First-principles data

| compound | symmetry | system | method | remark | result | experiment |
|---|---|---|---|---|---|---|
| W₇Ge | No. 139 | - | DFT-r2SCAN | - | formation enthalpy 0.2 eV per atom | - |
| CrTe₂ | No. 12 | spin-parallel state | DFT (LDA) | - | computed energy band gap 0.0 eV | - |
| FeCo₂Ni | No. 119 | - | DFT-PBEsol | - | compression modulus 230 GPa | - |
| BaBi₂HfO₆ | No. 146 | using the SrBi₂HfO₆ cell parameters | DFT-PBEsol | - | threshold energy for strong absorption (10 per micrometer) 3.049 eV; R(589 nm) 21.21 %; 589 nm refractive index 2.708; optical extinction coefficient at a wavelength of 589 nm 0.000; 193 nm refractive index 2.041; optical extinction coefficient at a wavelength of 193 nm 1.626 | - |
| FePd₄Ni₄ | No. 12 | under biaxial strain of -2% in the (100) plane | SevenNet-l3i5 (machine-learned potential) | - | V/N 13 Å^3/atom | - |
| Cu3Au-type PtCu₃ | - | uniaxially strained by -1.5% along [110] | DFT-r2SCAN | - | V/N 12 Å^3/atom | - |
| CdGa₄As₄Se | No. 160 | uniaxially strained by +2% along [11-20] | DFT-PBEsol | - | V/N 24 Å^3/atom | - |
| rutile-type ZrO₂ | - | - | HSE06@PBE | - | computed energy band gap 5.6 eV | ZrO2 (phase not stated): band gap = 5.8 eV (indirect) |
| Mg₂Ni | No. 225 | - | DFT-PBEsol | - | V/N 19 Å^3/atom | Mg2Ni (P6222): volume = 17.17 Å³/atom (diffraction) |
| ordered Tl₂CTe₂.₅Se₀.₅ | No. 5 | - | PET-MAD-S 1.6 (machine-learned potential) | without LO-TO splitting | highest Γ-point phonon frequency 767 cm-1 | - |
| Co₇Ga | No. 139 | - | DFT-PBEsol | - | V/N 11 Å^3/atom | - |
| B2AsSb | R3m | - | PET-OMAD-S (machine-learned potential) | - | isotropic shear modulus μ (Hill approximation) 83.15 GPa; Hill-averaged Young's modulus 200.6 GPa; single-crystal elastic constant C11 231.7 GPa; single-crystal elastic constant C12 58.40 GPa; single-crystal elastic constant C13 44.82 GPa; single-crystal elastic constant C33 264.4 GPa | - |
| CoGeO₃ | No. 155 | FM state | DFT-PBEsol | - | net magnetic moment μ 0.6 μB per atom | - |
| Sr₂MgSO₆ | No. 225 | - | mBJ | - | electron band mass 0.50 m_0 | - |
| La₂GeBr₂ | No. 166 | - | HSE06+D3 | - | density 4.996 g/cm^3; average nearest-neighbor distance 3.071 Å; a-axis length 4.406 Å; unit-cell edge length c 30.27 Å; avg. NN distance at the Ge site (6 neighbors) 3.058 Å | - |
| ZrPd5Ga | P4/mmm | - | MACE-MPA-0 (machine-learned potential) | - | isotropic shear modulus μ (Hill approximation) 54.82 GPa; Hill-averaged Young's modulus 146.2 GPa; single-crystal elastic constant C11 211.7 GPa; single-crystal elastic constant C12 127.2 GPa; single-crystal elastic constant C13 114.2 GPa; single-crystal elastic constant C33 189.7 GPa | - |